1. NiAu2Zn, (110) film, about 8 Å thick, with Pd for the outermost Au: DFT-PBEsol E_vac − EF 4.8 eV
2. Sr₂GeAsSb in P-1, (100)-oriented surface, slab thickness = 13.5 Å: rMS-RPBEl CBM depth below vacuum 2.8 eV
3. Ni4AgCu4Sn3 in Cm, Ga substituting for Sn (next to 2 Ag, 6 Cu and 4 Ni), 1 in 9: PET-OMAD-S (machine-learned potential) substitution energy E_sub -0.4 eV
4. K₂Sr₂Ge₂O₇ in P-3: DFT (r2SCAN) ΔHf -2.2 eV per atom
5. TiNb₂Mo in Fm-3m, Sn_Nb center, 1 out of 32: hybrid DFT (HSE06) density of states within about 0.4 eV of the Fermi energy 1.117 states/eV per atom
6. BaMnZnF₆ in P312, neutral Xeᵢ center, pure-element reservoirs, 27-atom supercell: WC (remark: doubtful: it includes the strain energy of another functional's geometry) E_f 2.2 eV
7. BaMgAg in Pnma, (001) surface, 4.5 Å film: DFT-PBEsol theoretical band gap 0.0 eV
8. Co₂NiCu₂ in R-3m: PET-OMat-S (machine-learned potential) bulk modulus B 175 GPa
9. Cr₃Al₄ in I4/mmm, neutral Vac_Al center (next to 8 Al and 6 Cr), cell size N_atoms = 35: rVV10 (remark: doubtful: the result may owe much to the strain of another method's geometry) density of states within about 0.4 eV of the Fermi energy 0.765 states/eV per atom, spin polarisation near the Fermi level -1.16 %, net μ_spin per cell 9.577 Bohr magnetons
10. LaY₄As₅ in C2/m, (110)-oriented surface, slab thickness = 7.8 Å: DFT-PBEsol γ_surf 1.5 J/m^2
11. BiSF, O_S center in a sheet, 14.3% O substitution: DFT (r2SCAN) (remark: doubtful) CBM depth below vacuum 5.0 eV
12. Mg3AuN in Pm-3m: HSEsol density of states within about 0.4 eV of the Fermi energy 0.264 states/eV per atom
13. MnFe in P-6m2, Mo_Fe center, 1 out of 18: DFT-PBEsol density of states within about 0.4 eV of the Fermi energy 1.195 states/eV per atom
14. manganese aluminum in Pm-3m, Ag_Al center, 1 out of 16: PBEsol+DMFT largest local d moment surviving at long times in the paramagnet 2.737 Bohr magnetons, instantaneous d-shell moment (maximum over sites) 3.080 Bohr magnetons
15. MgPt₂Si₂ in C2/m, (010)-oriented surface, slab thickness = 10.3 Å: DFT-PBEsol theoretical band gap 0.0 eV
16. MnIrCoAl in F-43m: DFT (r2SCAN) theoretical band gap 0.0 eV
17. NiTi₂O₅ in Cmcm, (001)-oriented surface, slab thickness = 4.9 Å: DFT-PBEsol CBM depth below vacuum 3.9 eV
18. CrCuAl in P4/nmm, (100)-oriented surface, slab thickness = 8.8 Å: hybrid DFT (HSE06) (remark: doubtful: it includes the strain energy of another functional's geometry) γ_surf 2.4 J/m^2
19. La2Se3 in P21/m, neutral Se vacancy (6-fold site), 30-atom cell: hybrid DFT (HSE06) theoretical E_LUMO − E_HOMO 0.000 eV
20. SrBeSbH in P3m1, (11-20)-oriented surface, slab thickness = 16.8 Å: DFT (LDA) CBM depth below vacuum 3.4 eV
21. SnGe₃S₂Se₂ in R3m, neutral Sn_Ge center (site 3 of 3), cell size N_atoms = 32: BEEF-vdW theoretical E_LUMO − E_HOMO 0.163 eV
22. WPt₄ in I4/m, (110)-oriented surface, slab thickness = 8.8 Å: PET-MAD-S 1.6 (machine-learned potential) γ_surf 2.3 J/m^2
23. Mg2LaSnGe in I4mm: DFT-PBEsol (remark: without LO-TO splitting) highest phonon wavenumber at q = 0 (without LO–TO splitting) 276 cm-1
24. LiAgSc₂Se₄ in I-4: hybrid DFT (HSE06) average electron effective mass 0.99 m_e
25. LaCoAs₂ in P4/nmm: PET-OMat-S (machine-learned potential) ΔHf -0.9 eV per atom
26. digallium pentatelluride in Cmc2₁: BEEF-vdW theoretical band gap 0.8 eV; vs measured: Ga2Te5 (I4/m): smallest direct gap = 1.36 eV (film, optical absorption corrected for scattering)
27. IrCo₂Al₄ in Cmmm: hybrid DFT (HSE06) density of states within about 0.4 eV of the Fermi energy 0.299 states/eV per atom, VRH shear modulus G 97.24 GPa, VRH-averaged elastic modulus E 247.1 GPa, Poisson's ratio (Voigt–Reuss–Hill average) 0.271, longitudinal wave velocity of the polycrystalline aggregate 6.446 km/s, S-wave velocity of the polycrystalline material 3.615 km/s
28. Ti₆Al₂C in Fm-3m, (111)-oriented surface, slab thickness = 18.9 Å: DFT (LDA) density of states within about 0.2 eV of the Fermi energy 1.548 states/eV per atom, largest local spin magnetic moment μ_spin 0.000 Bohr magnetons
29. ZnCu₂Al₂Te₆ in P1: DFT (LDA) density of states within about 0.4 eV of the Fermi energy 0.451 states/eV per atom
30. TiCoSi₄ in R-3m, (11-20)-oriented surface, slab thickness = 3.6 Å: DFT-PBEsol E_vac − EF 4.6 eV
31. Ti₂TaNbC₄ in P4mm, Sc_Ti center (site 1 of 2), 1 out of 8: r2SCAN-L density of states within about 0.4 eV of the Fermi energy 0.269 states/eV per atom
32. β-LiPb in Pm-3m, Ni substituting for Li, 25% Ni: BLYP density of states within about 0.4 eV of the Fermi energy 0.425 states/eV per atom